Computed values

1. AgCuZnSnSe4 (space group No. 1): HSE12 theoretical VBM–CBM gap 1.31 eV [expt.: AgCuZnSnSe4 (alloy, I-4): band gap 1.12 eV (film)]